{"compound": "V2Fe3Si (10-10)", "space_group": "P6_3/mmc", "system": "8.0 Å film", "method": "r2SCAN", "remark": "doubtful", "workfunction [eV]": 4.51}
{"compound": "Bi3Se4", "space_group": "R-3m", "method": "rev-vdW-DF2", "E_form [eV/atom]": -0.32, "observed": "formation enthalpy -0.3028 eV/atom (powder, 298 K, EMF of concentration cells)"}
{"compound": "Nb2F5", "space_group": "Im-3m", "method": "MS-PBEl", "remark": "doubtful: the average over energy may be far from the value at the Fermi level itself, and can even change the other way", "density of electronic states g(E) within roughly 0.4 eV on either side of the Fermi level [states/eV per atom]": 0.134}
{"compound": "Hf3Ru2Pd", "system": "film with its surfaces parallel to the (101) planes, about 12 Å thick ({310} on the underlying cubic axes), with Fe for the outermost Ru", "method": "HSE06", "density of electronic states g(E) within roughly 0.2 eV on either side of the Fermi level [states/eV per atom]": 0.456, "spin polarisation near the Fermi level [%]": 15.02, "highest spin moment of any atom [μB]": 2.260}
{"compound": "TiMoSe4", "space_group": "Cm", "system": "neutral Se-on-Mo antisite, 36-atom cell, from the pure elements", "method": "rVV10", "formation enthalpy [eV]": 2.53}
{"compound": "CoNi4 (001)", "space_group": "I4/m", "system": "5.2 Å film", "method": "mBEEF", "density of electronic states g(E) within roughly 0.2 eV on either side of the Fermi level [states/eV per atom]": 1.005, "spin polarisation near the Fermi level [%]": -70.14, "highest spin moment of any atom [μB]": 2.028}
{"compound": "AgCu6", "space_group": "Immm", "system": "(010) surface, 8.7 Å film", "method": "r2SCAN", "mean nearest-neighbour (NN) spacing [Å]": 2.504, "z_max − z_min of the slab's atomic positions [Å]": 7.202, "closest atom–atom distance [Å]": 2.460}
{"compound": "Ti4CuGa5", "space_group": "P4/m", "method": "HSEsol", "density of electronic states g(E) within roughly 0.2 eV on either side of the Fermi level [states/eV per atom]": 0.445}
{"compound": "CsZnBr3 (001)", "space_group": "C2/m", "system": "11.6 Å film", "method": "HSE06", "computed band gap [eV]": 5.28}
{"compound": "InHBr", "space_group": "C2/m", "system": "(001) surface, 13.4 Å film", "method": "r2SCAN", "IP [eV]": 5.59}
{"compound": "MgScCu2", "space_group": "Fm-3m", "system": "substitutional Cd on the Mg site, 1 in 8", "method": "HSE06", "density of electronic states g(E) within roughly 0.4 eV on either side of the Fermi level [states/eV per atom]": 0.530}
{"compound": "BaB2PbO6", "space_group": "R-3", "system": "Se substituting for O, 1 in 24", "method": "HSE06", "lattice parameter a [Å]": 5.148, "length of lattice vector c [Å]": 18.39, "mean distance between the dopant and the closest atom [Å]": 1.997, "volumetric strain based on volume per atom [%]": 3.005}
{"compound": "PtAl5", "space_group": "I4/mcm", "system": "substitutional Ir on the Pt site, 1 in 4", "method": "PBEsol", "remark": "doubtful", "density of electronic states g(E) within roughly 0.4 eV on either side of the Fermi level [states/eV per atom]": 0.282}
{"compound": "CaTiNbIr2", "space_group": "I-4m2", "system": "neutral Nb vacancy, 25-atom cell", "method": "r²SCAN+SOC", "density of electronic states g(E) within roughly 0.4 eV on either side of the Fermi level [states/eV per atom]": 0.658}
{"compound": "Fe6Co", "system": "film with its surfaces parallel to the (11-20) planes, about 10 Å thick ({321} on the underlying cubic axes), with Al for the outermost Fe", "method": "PBEsol", "mean nearest-neighbour (NN) spacing [Å]": 2.394, "z_max − z_min of the atomic positions [Å]": 9.789, "nearest-neighbour separation between a substitutional atom and the host film [Å]": 2.439}
{"compound": "SrCaAg3 (001)", "space_group": "Cmcm", "system": "9.3 Å film", "method": "r2SCAN", "density of electronic states g(E) within roughly 0.2 eV on either side of the Fermi level [states/eV per atom]": 0.479}
{"compound": "La2NiAl4Ge2 (101)", "space_group": "I4/mmm", "system": "12.4 Å film", "method": "PBEsol", "computed band gap [eV]": 0.00}
{"compound": "D019 MoCo3", "method": "PBEsol+SOC", "density of electronic states g(E) within roughly 0.4 eV on either side of the Fermi level [states/eV per atom]": 0.966, "highest spin moment of any atom [μB]": 0.366, "largest single-atom μ_orb (magnitude) [μB]": 0.013}
{"compound": "HfZrNb2N4", "space_group": "P-1", "system": "substitutional O on the N site (next to 1 Hf, 3 Nb and 2 Zr), 1 in 16", "method": "PBEsol", "density of electronic states g(E) within roughly 0.4 eV on either side of the Fermi level [states/eV per atom]": 0.297}
{"compound": "AmOCl", "space_group": "P4/nmm", "system": "(101) surface, 13.6 Å film", "method": "PBEsol", "mean nearest-neighbour (NN) spacing [Å]": 2.465, "z_max − z_min of the slab's atomic positions [Å]": 14.32, "closest atom–atom distance [Å]": 2.155}
{"compound": "Au2Bi3", "space_group": "P63/mmc", "system": "(0001) surface, 20.0 Å film", "method": "r2SCAN", "mean nearest-neighbour (NN) spacing [Å]": 2.950, "z_max − z_min of the slab's atomic positions [Å]": 18.34, "closest atom–atom distance [Å]": 2.851}
{"compound": "CdS (11-20)", "space_group": "R3m", "system": "6.2 Å film", "method": "r²SCAN+D3(BJ)-ATM", "computed min. direct gap [eV]": 2.309, "observed": "bulk CdS (P63mc): band gap 2.5 eV (298 K)"}
{"compound": "Na2MnSiSe4", "space_group": "P-4", "system": "neutral Si-on-Mn antisite (site 2 of 2), 32-atom cell", "method": "SCAN", "net magnetic moment of the simulation cell (spin only) [μB]": 5, "highest spin moment of any atom [μB]": 4.370}
{"compound": "FeCoAs", "space_group": "P31m", "method": "optB88-vdW", "density of electronic states g(E) within roughly 0.4 eV on either side of the Fermi level [states/eV per atom]": 0.943, "spin polarisation near the Fermi level [%]": -57.33, "highest spin moment of any atom [μB]": 2.067}
{"compound": "SnZrGe2O7", "space_group": "C2", "system": "neutral missing O atom (site 3 of 4), 33-atom cell, from the pure elements", "method": "r²SCAN+D3(BJ)", "formation enthalpy [eV]": 4.00}
{"compound": "Cd3SbBr3", "space_group": "Pm", "system": "substitutional Hg on the Cd site (site 1 of 3), 1 in 12", "method": "HSE06", "ΔE_sub [eV]": 0.54}
{"compound": "La2Pt3NiIn2 (11-20)", "space_group": "P3m1", "system": "11.4 Å film", "method": "optB88-vdW", "remark": "doubtful: it includes the strain energy of another functional's geometry", "E_surf [J m⁻²]": 1.20}
{"compound": "BeCdZn2S4", "space_group": "R3m", "system": "neutral Cu interstitial, 32-atom cell", "method": "optPBE-vdW", "remark": "doubtful", "net magnetic moment of the simulation cell (spin only) [μB]": 0.229, "highest spin moment of any atom [μB]": 0.022}
{"compound": "Hf4Ti4C5", "space_group": "R3m", "system": "substitutional Si on the C site (site 3 of 3), 1 in 10", "method": "HSE06", "density of electronic states g(E) within roughly 0.4 eV on either side of the Fermi level [states/eV per atom]": 0.342}
{"compound": "Cd3Hg2S5", "space_group": "Imm2", "method": "HSE06", "E_form [eV/atom]": -0.53}
{"compound": "CoNi2Cu2", "space_group": "I4mm", "method": "r2SCAN", "total magnetic moment per atom [Bohr magnetons per atom]": 0.60}
{"compound": "ScCo4Al8", "space_group": "I4/mmm", "system": "neutral Al-on-Co antisite, 26-atom cell, from the pure elements", "method": "r2SCAN", "formation enthalpy [eV]": 0.71}